| formula | symmetry | system | functional | remark | electron affinity χ [eV] | observed |
|---|---|---|---|---|---|---|
| antifluorite Li2Se | Fm-3m | (111) surface, 17.2 Å film | DFT (r2SCAN) | - | 1.1 | - |
| SiS$_2$ | - | (110) slab, thickness ≈ 14 Å, O substituted for the outermost S | DFT-PBE | - | 4.4 | - |
| HInO$_2$(100) | Pmn2$_1$ | 8.2 Å thick | DFT-PBEsol | - | 4.7 | - |
| Pb$_4$SnS$_5$(100) | I4/mmm | 8.5 Å thick | DFT (r2SCAN) | - | 3.2 | - |
| ZrO2 | Pca21 | (100) surface, 7.9 Å film | HSE06@PBE | - | 3.0 | ZrO2 (phase not stated): electron affinity = 2.4 eV |
| GeP | C2/m | sheet, 2 layers | HSE06@PBE | - | 3.9 | - |
| Sb$_2$Se$_3$ | - | free-standing 2D crystal | DFT-PBEsol | - | 4.4 | - |
| LiCl | P63mc | (10-10) surface, 13.6 Å film | hybrid DFT (HSE06) | - | 1.4 | - |
| Ge(001) | - | hydrogen-terminated film, 5.7 Å thick | DFT-PBEsol | - | 3.3 | - |
| InGa$_2$P$_2$As(010) | Cm | 4.0 Å thick | DFT-PBEsol | - | 3.7 | - |
| rock salt SnSe(110) | Fm$\bar{3}$m | 4.2 Å thick | SCAN | - | 3.6 | SnSe (orthorhombic (GeS-type, Pnma)): electron affinity = 4.03 eV ((100) face, photoemission plus optical absorption) |
| AlN | F-43m | (110) surface, 13.9 Å film | DFT (LDA) | - | 3.1 | AlN (wurtzite, P63mc): electron affinity = 1.9 eV (298 K) |
| Mg$_2$CaCl$_6$ | C2/m | free-standing 2D crystal, 2 monolayers | PBEsol+D3(BJ) | - | 3.0 | - |
| ordered Sb$_2$Se$_{0.5}$Te$_{2.5}$ | C2/m | free-standing 2D crystal, 1-layer slab | HSE06@PBE | - | 4.1 | - |
| TlSe(101) | I4/mcm | 10.3 Å thick | DFT-PBEsol | - | 4.4 | - |
| Ag$_4$WO$_4$(001) | I4/mmm | 7.3 Å thick | revTPSS | - | 4.8 | - |
| R-Nb$_2$O$_5$(100) | - | 6.5 Å thick | HSE06@PBE | - | 3.1 | Nb2O5 (phase not stated): electron affinity = 4.33 eV |
| LiBeBO3 | P-1 | (010) surface, 7.9 Å film | DFT-PBEsol | - | 1.6 | - |
| FeSi | - | (001) slab, thickness ≈ 9 Å, Pd substituted for the outermost Fe | revPBE | doubtful | 4.3 | - |
| PbGeO$_4$(010) | Cmmm | 6.9 Å thick | revPBE+D3(BJ) | - | 7.1 | - |
| NaAsF$_6$(001) | Fm$\bar{3}$m | 12.1 Å thick | hybrid DFT (HSE06) | - | 4.0 | - |
| KI | Fm-3m | (001) surface, 17.5 Å film | SCAN | - | 1.3 | KI (Fm-3m): electron affinity = 1.2 eV |
| karrooite (MgTi$_2$O$_5$) | Cmcm | (001) surface, 5.0 Å thick | PW91 | - | 3.3 | - |
| BN | P$\bar{6}$m2 | free-standing 2D crystal, 1-layer slab | DFT (LDA) | - | 1.6 | BN (cubic, F-43m): electron affinity = -0.3 eV |
| monoclinic HfO2 | P21/c | (001) surface, 7.9 Å film | DFT-PBE | - | 2.9 | HfO2 (phase not stated): electron affinity = 2.5 eV |
| ordered MoS$_{0.5}$Se$_{1.5}$ | Pmn2$_1$ | free-standing 2D crystal, 2 monolayers | PBE+D3(BJ) | doubtful | 4.3 | - |
| ordered Cd$_{0.5}$Zn$_{0.5}$Se$_{0.5}$Te$_{0.5}$(11$\bar{2}$0) | R3m | 4.4 Å thick | DFT-PBE | - | 3.5 | - |
| Na5Cl3Br2 | C2/m | (100) surface, 18.2 Å film | HSE06@PBE | - | 1.7 | - |
| ordered InAs$_{0.5}$P$_{0.5}$(11$\bar{2}$0) | P3m1 | 6.3 Å thick | BLYP | - | 3.9 | - |
| CaHCl(11$\bar{2}$0) | P6$_3$/mmc | 7.7 Å thick | PBE+D3(BJ) | - | 1.7 | - |
| ordered GaTe$_{0.5}$Se$_{0.5}$ | - | free-standing 2D crystal | DFT-PBEsol | doubtful | 3.8 | - |
| ScSbSeTe2 | - | sheet | DFT (r2SCAN) | doubtful | 4.1 | - |